Computed values

Q: What does PBE give for a neutral Sc antisite on the Al site (ScAl) (site 4 of 7) in ordered Sc0.125Al0.875N [Pm, #6] (32-site supercell)?
A: The average outward displacement of the defect's nearest neighbors is 0.118 angstrom and the greatest distance moved by any host atom is 0.131 angstrom.

Task: estimate the PBEsol0 result for CuAu-ordered GaSb0.5As0.5.
Answer: theoretical maximum gap around the Fermi energy 0.862 eV and theoretical ε(lowest unoccupied) − ε(highest occupied) 0.862 eV
In the lab, GaSb0.5As0.5 (alloy, F-43m) shows a band gap of 0.81 eV.

Task: estimate the SevenNet-0 (machine-learned potential) result for a neutral Rb vacancy defect (VRb) (11-fold site) in Rb3Bi [P63/mmc, #194] (24-site supercell, μ_Rb at the Rb-rich limit).
Answer: formation energy E_f 0.38 eV

Q: What does r2SCAN give for the neutral O self-interstitial (O_i) in zinc-blende magnesia (32-site supercell, μ_O at the O-rich limit)?
A: The formation energy E_f is 1.46 eV.

Task: estimate the PBE0@PBE result for ZnAl2S4 [Fd-3m].
Answer: theoretical maximum gap around the Fermi energy 4.124 eV and theoretical ε(lowest unoccupied) − ε(highest occupied) 4.124 eV
As measured, ZnAl2S4 (Fd-3m) has a band gap of 3.5 eV (single crystal, 300 K, optical absorption edge).

Q: What does HSE06+D3(BJ) give for the (100) surface of Lu4S5O [C2] (14.7 Å film)?
A: The theoretical electronic band gap is 3.55 eV.

Task: estimate the PBEsol result for InAlO3 [R3c, #161].
Answer: theoretical electronic band gap 2.22 eV

Q: What does r²SCAN+rVV10 give for lithium fluoride?
A: The volume per atom is 7.8 Å3/atom.
Measurements on it find a volume of 8.17 Å³/atom (diffraction).